Compound & Space group & Case & Method & Result & experiment \\
\hline
In2Ga2P3As & Amm2 & - & DFT-PBEsol & effective mass of electrons 0.06 mₑ & - \\
w-BN & P63mc & (10-10) surface, 8.9 Å film & DFT-PBE & surface energy γ 1.94 J m⁻² & - \\
rhenium carbide Re2C & P63/mmc, No. 194 & sulfur-for-carbon substitution (S_C), 1 in 8 & optB88-vdW & N(E) within ~0.4 eV of EF 0.281 states/eV per atom & - \\
ordered AlP0.25As0.5Sb0.25 & P3m1, No. 156 & neutral arsenic vacancy (V_As) (site 1 of 2), 32-atom cell & HSE06+D3(BJ) & computed HOMO-LUMO energy gap ΔEHL 0.000 eV & - \\
Ga3SbAs2 & P3m1, No. 156 & (11-20) slab, 6.3 Å film & DFT-PBE & E_vac − E_CBM 4.58 eV & - \\
GaAlSb2 & Cm & (010) surface, 8.2 Å film & DFT-PBE & N(E) within ~0.2 eV of EF 0.330 states/eV per atom & - \\
Ru8Ge2BP & I4mm, No. 107 & - & DFT-PBEsol & ΔEf 0.02 eV atom⁻¹ & - \\
magnesium iron boride MgFeB4 & P6/mmm, No. 191 & (11-20) slab, 9.0 Å film & DFT-PBEsol & N(E) within ~0.2 eV of EF 0.459 states/eV per atom; spin polarization near the Fermi level 7.85 %; highest spin moment of any atom 1.860 μB & - \\
wurtzite BP & P63mc, No. 186 & (10-10) slab, 11.1 Å film & DFT (LDA) & computed direct band gap 1.473 eV & BP (F-43m): smallest direct gap = 4.25 eV (film, photo- and electroreflectance) \\
NaAg2CuI4 & P-42m & - & PET-MAD-S 1.6 (machine-learned potential) & ΔEf -0.65 eV atom⁻¹ & - \\
Nb2SC MAX phase & - & neutral sulfur vacancy (V_S), 32-atom cell & DFT-PBEsol & N(E) within ~0.4 eV of EF 0.451 states/eV per atom & - \\
MgH2MoO5 & P-1, No. 2 & neutral magnesium vacancy (V_Mg), 36-atom cell & DFT-PBE & mean radial shift ⟨Δr⟩ of the defect's first neighbours (negative if inward) 0.000 angstrom; largest displacement of a host atom 2.415 angstrom & - \\
TiNbCN & P4/mmm & (110) surface, 6.6 Å film & DFT-PBE & surface energy γ 1.32 J m⁻² & - \\
ordered HfS1.5Se0.5 & P3m1, No. 156 & chlorine-for-sulfur substitution (Cl_S) (site 3 of 3), 1 in 12 & r²SCAN+D3(BJ) & cell parameter a 3.648 angstrom; c 11.97 angstrom; doped-site bond distance d_avg, averaged over the 3 nearest neighbours 2.656 angstrom; relative variation of the volume per atom -0.378 % & - \\
cobalt boride CoB & - & (100) thin film, about 8 Å thick, with Ni for the outermost Co & DFT-PBE & work function φ 4.55 eV & - \\
ZnSnO3 & R32 & neutral Li interstitial, 40-atom cell & DFT-PBEsol & largest displacement of a host atom 0.482 angstrom & - \\